Calculated properties

DFT-r2SCAN run on rhombohedral NaLi₂BiBr₆ (R3, No. 146) finished: volume = 28.2 Å³ per atom
PET-OMat-S+D3(BJ) (machine-learned potential) run on orthorhombic TiNiGe (Pnma, No. 62), -0.75% biaxial strain parallel to (001) finished: volume = 13.3 Å³ per atom
DFT (LDA) run on cubic Mn₂CoGe (F4̄3m, No. 216), +1.5% shear, axes [110] and [001] (remark: doubtful) finished: magnetic moment = 0.76 μB per atom; vs measured: unstrained Mn2CoGe (F-43m): saturation moment per atom = 0.7475 μB (polycrystal, 5 K, SQUID)
DFT-r2SCAN run on orthorhombic ordered Ga₁.₅Al₀.₅AsBi (Cmm2, No. 35) finished: density = 6.143 g/cm³, mean distance to the nearest neighbour = 2.560 Å, lattice constant a = 8.478 Å, lattice constant b = 8.480 Å, lattice constant c = 6.046 Å, mean distance from the Bi site to its 4 nearest neighbours = 2.693 Å
DFT (LDA) run on orthorhombic CsHO (Cmc2₁, No. 36), -1.5% biaxial strain parallel to (001) (remark: without LO-TO splitting) finished: highest zone-center phonon = 2891 cm⁻¹
DFT-PBEsol run on tetragonal RbNaCdSe₂ (I4̄m2, No. 119) finished: bulk modulus = 21 GPa
DFT (LDA) run on rock-salt ScN (Fm-3m), +3% uniaxial strain along [111] finished: density of states within about 0.2 eV of the Fermi level = 0.035 states/eV per atom, energy relative to the unstrained cell = 12.58 meV/atom, uniaxial stress, positive in tension = 12.49 GPa
HSE06+BSE run on B1 SrO, +1.2% biaxial strain parallel to (110) finished: refractive index at 589 nm with excitons = 2.082; vs measured: unstrained SrO (Fm-3m): refractive index = 1.87 (average index)
DFT-PBEsol run on tetragonal AgHg₂InS₄ (I4̄2m, No. 121) (remark: without LO-TO splitting) finished: highest zone-center phonon = 298 cm⁻¹
DFT-r2SCAN run on monoclinic ordered CaTe₀.₆S₀.₂Se₀.₂ (Cm, No. 8) finished: computed smallest direct gap = 2.370 eV
HSE06+D3 run on monoclinic InSe (C2/m, No. 12) finished: volume = 28.2 Å³ per atom
DFT-r2SCAN run on tetragonal CoPtNi₂ (P4/mmm, No. 123) finished: formation energy = -0.10 eV per atom